Calculated properties

Within r²SCAN, layered LiCrO2 (R-3m) (+0.8% uniaxial strain along [0001]) (remark: not the ground state) is found to have a volume of 8.8 Å³/atom. Measurements on unstrained LiCrO2 (R-3m) find a volume of 8.76 Å³/atom (diffraction).

Within GAM, YCu4Al2 (I4/mmm) (-2.4% biaxial strain in the (001) plane) is found to have a volume of 14.8 Å³/atom.

Within HSE06, orthorhombic SnAg2CaS4 (I222, #23) is found to have a volume of 24.4 Å³/atom.

Co2NiAl (Fm-3m) (+1.6% uniaxial strain along [111]) was studied in MEAM (force field), where its volume equals 11.4 Å³/atom.